Calculated properties

AgLuTe2 [No. 140]; PBEsol; electronic density of states near the Fermi level (within about 0.2 eV): 0.398 states/eV per atom
Nb2SSe3, 2D sheet; PBEsol; electronic density of states near the Fermi level (within about 0.2 eV): 0.800 states/eV per atom
CsCl-type InRh [Pm-3m], on the lattice of ZrRh; PBE; electronic density of states near the Fermi level (within about 0.2 eV): 0.599 states/eV per atom; average Fermi velocity: 3.901 10⁵ m/s
Li2MnCoP2 [P-4m2], +1% biaxial strain in the (001) plane, other dimensions held; PBEsol; electronic density of states near the Fermi level (within about 0.2 eV): 0.529 states/eV per atom; E(ε) − E(0): 1.777 meV atom⁻¹; average in-plane stress (tensile positive): 2.111 GPa
copper (Cu) [No. 225]; PBEsol; electronic density of states near the Fermi level (within about 0.2 eV): 0.298 states/eV per atom; average Fermi velocity: 10.94 10⁵ m/s; GH: 58.54 GPa; Young's modulus (Voigt–Reuss–Hill average): 157.1 GPa; C11: 205.6 GPa; C12: 146.0 GPa; vs experimental value: shear modulus 48 GPa (fcc), Young's modulus 130 GPa (fcc, 298 K), C11 166.1 GPa (fcc, single crystal, 298 K), C12 122.5 GPa (fcc)
iron(II) oxide (FeO) [No. 131], same cell size and shape as CuO; PBE; electronic density of states near the Fermi level (within about 0.2 eV): 1.266 states/eV per atom; average Fermi velocity: 1.667 10⁵ m/s; spin polarization near the Fermi level: -50.92 %; largest on-site spin moment: 2.617 μ_B; vs experimental value: FeO (Fm-3m): ordered moment 4.03 μB (for Fe, for the composition Fe₀.₉₉O, at 8 K, by neutron diffraction, on a powder)
PbAlBa [No. 187]; vdW-DF2; electronic density of states near the Fermi level (within about 0.2 eV): 0.722 states/eV per atom; average Fermi velocity: 4.635 10⁵ m/s
face-centered cubic cobalt; WC; electronic density of states near the Fermi level (within about 0.2 eV): 1.188 states/eV per atom; average Fermi velocity: 3.685 10⁵ m/s; spin polarization near the Fermi level: -73.52 %; largest on-site spin moment: 1.671 μ_B; vs experimental value: Co (cubic close-packed (fcc), nanocrystalline, Fm-3m): ordered moment 1.8 μB (film, 21.6 nm, for Co, 300 K, SQUID magnetometry)